Calculated properties

wurtzite ZnTe (P6_3mc, #186), (11-20) plane strained biaxially by +1.5% | PBEsol+D3 | volume per atom: 29 Å3/atom [experiment: unstrained ZnTe (P63mc): volume = 27.59 Å³/atom (diffraction)]
C2H3AuClN (P2_1/m, #11), under an applied pressure of 1.5 GPa | DFT (LDA) | calculated E_g^dir: 3.664 eV
V2GaO6 (C2/m, #12) | DFT-PBEsol | D(E) averaged from about 0.2 eV below to about 0.2 eV above E_F: 0.428 states/eV per atom | spin polarization near E_F: 86.42 % | maximum site-projected spin moment: 0.497 μ_B
VNi2Ga (P21/m) | DFT-PBEsol | D(E) averaged from about 0.2 eV below to about 0.2 eV above E_F: 0.787 states/eV per atom
Mo2Sn3S6Se4 (P3m1, #156), using the V2Sn3S6Se4 cell parameters | r²SCAN+rVV10 (remark: doubtful: the average over energy may be far from the value at the Fermi level itself, and can even change the other way) | D(E) averaged from about 0.4 eV below to about 0.4 eV above E_F: 0.306 states/eV per atom
TiSn2O6 (P-31m), on the lattice of ZrSn2O6 | GW (G0W0 from HSE06) | calculated energy gap: 3.8 eV
Ca2PdCuP2 (P-6m2, #187) | DFT (LDA) (remark: doubtful: it includes the strain energy of another functional's geometry) | E_form: -1.0 eV atom⁻¹
HfZrS3Se (Pm) | r²SCAN+rVV10 | calculated E_g^dir: 1.244 eV
BaPd2S4 (P21/m), +0.8% biaxial strain in the (001) plane | DFT-PBEsol | effective mass of electrons: 1.08 m_e
Co6NiTa2Sn2 (P3m1) | BEEF-vdW | E_form: 0.0 eV atom⁻¹
Mg6Zn4CdSi (Cmmm) | r²SCAN+SOC (remark: doubtful) | D(E) averaged from about 0.4 eV below to about 0.4 eV above E_F: 0.295 states/eV per atom
Mg2Cr2O7 (C2/m, #12), spin-parallel state | DFT-PBEsol | a: 6.091 Å | b: 8.742 Å | lattice parameter c: 4.918 Å | ρ_calc: 3.414 g/cc | ⟨d_NN⟩: 1.769 Å